First-principles data

calcite-type vanadium borate (R-3c) | PBE | transverse speed of sound in a polycrystal 4.841 km/s | elastic Debye temperature 769.7 K
Mn3PtN (R-3m) | PBEsol | lattice constant a 5.392 Å | lattice constant c 6.554 Å | density 11.29 g/cm³ | mean distance to the nearest neighbour 2.058 Å | shortest distance from N to its first shell of neighbours 1.902 Å | longest distance from N to its first shell of neighbours 1.902 Å
NbW3Se8 (Pmm2), -1% biaxial strain in the (010) plane | PBE+D3(BJ) | calculated band gap 0.00 eV
Pt4Zn3Ga3 (P2/m), +2.4% biaxial strain in the (001) plane, other dimensions held | PBE | calculated band gap 0.00 eV
Ge2ZrTiO6 (R3m) | MACE-MPA-0 (machine-learned potential) | shear modulus (Hill average) 29.91 GPa | Young's modulus (Hill average) 80.98 GPa | energy relative to the Pmm2 structure -105.8 meV/atom | Poisson's ratio (Hill average) 0.354 | longitudinal speed of sound in a polycrystal 5.417 km/s | transverse speed of sound in a polycrystal 2.576 km/s
AgInSTe (I2_12_12_1) | PBEsol | energy of formation -0.30 eV/atom
MgZnO2 (P4/mmm), -1% uniaxial strain along [100] | PET-OMAD-S (machine-learned potential) | lowest optical phonon at the zone centre (negative if imaginary) 192.4 cm⁻¹
SrPbTi2O6 (Amm2), -2% biaxial strain in the (001) plane | SevenNet-l3i5+D3(BJ) (machine-learned potential) | energy relative to the unstrained cell 6.848 meV/atom | mean in-plane stress, positive in tension -3.437 GPa
GaAl2Sb3 (P3m1), at 4 GPa | PET-OMat-S (machine-learned potential) | lowest optical phonon at the zone centre (negative if imaginary) 38.28 cm⁻¹
Na2PbSnO4 (P-6m2), at 2.5 GPa | SevenNet-l3i5 (machine-learned potential) | volume 15.8 Å³/atom
Sr2LaNbO6 (P4/mmm) | PBEsol | volume 15.8 Å³/atom
RbBr2F (P4/mmm) | PBEsol | elastic constant C44 -0.18 GPa
Cr2FeRuN (P4/mmm), +2% biaxial strain in the (110) plane | PBE | density of states within about 0.2 eV of the Fermi level 1.262 states/eV per atom
Mo2SeS3, sheet, +1.6% uniaxial strain along a shortest lattice vector, other dimensions held | PBEsol (remark: doubtful) | hole mass (harmonic mean over directions) 0.573 m_e
K2PbHfO4 (P-3m1) | MACE-MPA-0 (machine-learned potential) (remark: without LO-TO splitting) | top optical phonon 418 cm-1
V2RhCoGe2 (Pmn2_1) | LDA (remark: doubtful: it includes the strain energy of another functional's geometry) | energy of formation -0.39 eV/atom
HfZr3O8 (P-4m2), -0.8% uniaxial strain along [001] | PBEsol | volume 11.0 Å³/atom
ilmenite silver bismuthate | PBEsol | volume 14.4 Å³/atom; vs experiment: volume 14.81 Å³/atom (diffraction)
NiClI, sheet, -1% biaxial strain in its plane | PBEsol | net moment 0.65 μB/atom
MgAl2TiO6 (R-3) | HSEsol | calculated smallest direct gap 5.104 eV
ScInN2 (Cm) | r²SCAN+rVV10 | calculated band gap 1.78 eV
NbW3SSe7 (P3m1), +2% uniaxial strain along [1-100], other dimensions held | PBE+D3(BJ) | mean distance to the nearest neighbour 2.532 Å | shortest distance from W to its first shell of neighbours 2.433 Å | longest distance from W to its first shell of neighbours 2.563 Å
Ti5Mo2C3N4 (Cm) | PBEsol | shortest distance from Ti to its first shell of neighbours 2.078 Å | longest distance from Ti to its first shell of neighbours 2.146 Å
SnHg4SeTe4 (R3m) | PBEsol | energy of formation -0.12 eV/atom